GGA-PBEsol run on rhombohedral Ti₄MoN₅ (space group No. 166) finished: volume = 9 Å³/atom
DFT-LDA run on orthorhombic In₄PAsSb₂ (space group No. 42) finished: volume = 30 Å³/atom
SevenNet-l3i5 (machine-learned potential) run on tetragonal ordered W₀.₇₅Mo₀.₂₅O₃ (space group No. 107) finished: volume = 15 Å³/atom
SevenNet-l3i5 (machine-learned potential) run on AuGa3 (space group Pm-3n), at 10 GPa finished: volume = 17 Å³/atom
GGA-PBE run on monoclinic palladium diantimonide (space group No. 15), -3.6% biaxial strain in the (001) plane finished: volume = 26 Å³/atom; vs observed: unstrained PdSb2 (Pa-3): volume = 22.45 Å³/atom (diffraction)
SevenNet-l3i5 (machine-learned potential) run on tetragonal KBiZr₂O₆ (space group No. 121), at 4.5 GPa finished: volume = 14 Å³/atom
GGA-PBEsol run on anatase hafnia finished: volume = 14 Å³/atom; vs observed: HfO2 (P21/c): volume = 11.53 Å³/atom (diffraction)
GFN1-xTB (tight binding) run on hexagonal-diamond germanium, -0.75% uniaxial strain along [11-20] finished: volume = 24 Å³/atom; vs observed: unstrained Ge (Fd-3m): volume = 22.64 Å³/atom (298 K, diffraction)